formula, functional, calculated largest energy gap near the Fermi level [eV], calculated highest occupied to lowest unoccupied eigenvalue gap [eV], observed
wurtzite ZnO, vdW-DF-C09, 0.840, 0.840, "band gap 3.37 eV (powder, 10 K, photoluminescence)"